First-principles data

HgAsNI2 (Amm2, orthorhombic) (P = 6 GPa) was studied in rev-vdW-DF2, where its cell volume per atom equals 25 Å^3/atom. Within vdW-DF2, NaScHf2O6 (sodium scandium hafnium oxide) (Pmm2, orthorhombic) (P = 4.5 GPa) is found to have a cell volume per atom of 14 Å^3/atom. Within GFN1-xTB (tight binding), 3R-molybdenum disulfide (+1.2% uniaxial deformation along [11-20]) (remark: doubtful: it relaxed to a cell whose proportions differ from the given one's by over 8%) is found to have a cell volume per atom of 18 Å^3/atom. As measured, unstrained MoS2 (R3m) has a volume of 17.73 Å³/atom (diffraction). CdGe2CuO4 (Pmm2) (at 6 GPa) was studied in PBE+D3(BJ), where its cell volume per atom equals 12 Å^3/atom. Within GGA-PBE, Hf2ZrSiO8 (Amm2, orthorhombic) is found to have a cell volume per atom of 11 Å^3/atom. YScAlN3 (yttrium scandium aluminum nitride) (Imm2, orthorhombic) (under biaxial strain of +1.2% in the (001) plane) was studied in GGA-PBEsol, where its cell volume per atom equals 12 Å^3/atom. barium manganese arsenide (I4/mmm, tetragonal) (NM calculation) was studied in GGA-PBEsol, where its cell volume per atom equals 19 Å^3/atom. Within GGA-PBEsol, TlGaSTe (Fmmm) (at 1 GPa) is found to have a cell volume per atom of 24 Å^3/atom. Within GGA-PBE, Ta4CoPt6Ge2 (tantalum cobalt platinum germanide) (Pbam, orthorhombic) is found to have a cell volume per atom of 16 Å^3/atom. Within PET-OMat-S (machine-learned potential), MgPb2ZnTe4 (magnesium lead zinc telluride) (Pm, monoclinic) (P = 3 GPa) is found to have a cell volume per atom of 28 Å^3/atom. Within r²SCAN, NbWAl10 intermetallic (R-3, rhombohedral) is found to have a cell volume per atom of 16 Å^3/atom. Within GFN1-xTB (tight binding), hexagonal gallium nitride (under biaxial strain of +1% in the (0001) plane) is found to have a cell volume per atom of 13 Å^3/atom. Experimentally, unstrained GaN (P63mc) has a volume of 11.52 Å³/atom (diffraction). Cd3Hg2ZnTe6 (cadmium mercury zinc telluride) (P3m1, trigonal) was studied in PET-MAD-S 1.6 (machine-learned potential), where its cell volume per atom equals 34 Å^3/atom. stannite Cu2CdSnSe4 (I-42m) was studied in GGA-PBEsol, where its cell volume per atom equals 24 Å^3/atom. Experimentally, it has a volume of 24.26 Å³/atom (diffraction). Li3Ni3AgO8 (lithium nickel silver oxide) (R-3m, rhombohedral) (under biaxial strain of +3% in the (0001) plane) was studied in GGA-PBEsol, where its cell volume per atom equals 10 Å^3/atom. sulvanite-type copper tantalum sulfide (P-43m, cubic) was studied in GGA-PBEsol, where its cell volume per atom equals 20 Å^3/atom. Within rev-vdW-DF2, Mg3GeO4 (Cm, monoclinic) is found to have a cell volume per atom of 14 Å^3/atom. yttrium niobate (P21, monoclinic) (P = 3 GPa) was studied in SevenNet-0 (machine-learned potential), where its cell volume per atom equals 12 Å^3/atom. Experimentally, YNbO4 (C2/c) at ambient pressure has a volume of 12.22 Å³/atom (diffraction). Al7P6As (Cm) was studied in GGA-PBEsol, where its cell volume per atom equals 21 Å^3/atom. Nb2S3Se (P3m1, trigonal) was studied in vdW-DF-C09, where its cell volume per atom equals 19 Å^3/atom. Within PET-OMAD-S+D3(BJ) (machine-learned potential), defect chalcopyrite CdGa2Te4 (I-4) (+1% biaxial strain in the (100) plane) is found to have a cell volume per atom of 30 Å^3/atom. Experiment gives unstrained CdGa2Te4 (I-4) a volume of 31.32 Å³/atom (diffraction). Ti2CN (P-3m1, trigonal) was studied in GGA-PBE, where its cell volume per atom equals 10 Å^3/atom. Within PET-MAD-S 1.6 (machine-learned potential), CdSe (Fm-3m) is found to have a cell volume per atom of 23 Å^3/atom. As measured, CdSe (P63mc) has a volume of 28.05 Å³/atom (diffraction). Within RPBE, RuAg intermetallic (P-6m2, hexagonal) is found to have a cell volume per atom of 16 Å^3/atom. Within MACE-MPA-0 (machine-learned potential), PtNiSi (platinum nickel silicide) (Amm2, orthorhombic) is found to have a cell volume per atom of 13 Å^3/atom. Within GGA-PBE, PdNi intermetallic (P-6m2, hexagonal) (FM state) is found to have a cell volume per atom of 13 Å^3/atom. Sc3Ga2AlN6 (P3m1) (-1.5% biaxial strain in the (0001) plane) was studied in GGA-PBE, where its cell volume per atom equals 13 Å^3/atom. Within r²SCAN, MgZn2Te3 (magnesium zinc telluride) (Cm, monoclinic) (+2% uniaxial deformation along [100]) is found to have a cell volume per atom of 31 Å^3/atom. SnGe (tin germanide) (R-3m, rhombohedral) (under biaxial strain of +3% in the (0001) plane) was studied in revTPSS, where its cell volume per atom equals 30 Å^3/atom. Within PET-MAD-S 1.6 (machine-learned potential), PbZn3Se2Te2 (R3m) is found to have a cell volume per atom of 30 Å^3/atom. Ge3Si (P3m1, trigonal) was studied in GGA-PBE, where its cell volume per atom equals 23 Å^3/atom. Within SevenNet-l3i5+D3(BJ) (machine-learned potential), fluorite silica is found to have a cell volume per atom of 8 Å^3/atom. Measurements on SiO2 (P3221) find a volume of 12.54 Å³/atom (diffraction).